Simulation summary

Crystal	Space group	Theory	Remark	Atomic volume [Å³/atom]	measured
trigonal AlInGaB$_3$N$_3$P$_3$	P3	PET-OMat-S+D3(BJ) (machine-learned potential)	-	12.2	-
1T-TaSe$_2$	-	optB88-vdW	-	22.8	TaSe2 (P63/mmc): volume = 21.67 Å³/atom (diffraction)
tetragonal Pb$_2$TiSnO$_6$	I4mm	MACE-MPA-0 (machine-learned potential)	-	14.9	-
orthorhombic CaBi$_2$	Cmcm	r2SCAN	-	31.3	volume = 30.82 Å³/atom (diffraction)
monoclinic ZnGeO$_3$	C2/c	SevenNet-l3i5 (machine-learned potential)	-	12.5	-
rhombohedral YSc$_3$O$_6$	R3	r²SCAN+rVV10	-	12.2	-
orthorhombic As	Cmce	PBE+D3(BJ)	-	21.6	volume = 22.13 Å³/atom (diffraction)
rhombohedral BiFeO$_3$	-	PBE	not the ground state	12.4	volume = 12.47 Å³/atom (295 K, diffraction)
Al6Sb2PAs3	Cm	PBE	-	25.1	-
orthorhombic HfTi$_3$N$_2$	Amm2	PET-MAD-S 1.6 (machine-learned potential)	-	13.1	-
rhombohedral YGaO$_3$	R-3c	SevenNet-l3i5 (machine-learned potential)	-	11.4	-
tetragonal Mg$_4$Ag$_5$Cd	P4/mmm	PBE	-	18.7	-
cubic CsRb$_3$Au$_4$	Im-3m	PET-MAD-S 1.6 (machine-learned potential)	-	35.0	-
B3 BeSe	-	PBE	-	17.4	-
rhombohedral Mg$_2$TiGeO$_6$	R3	PBE	-	10.3	-
orthorhombic Sb$_2$Se$_3$	Pnma	SevenNet-l3i5+D3(BJ) (machine-learned potential)	-	26.4	volume = 26.92 Å³/atom (diffraction)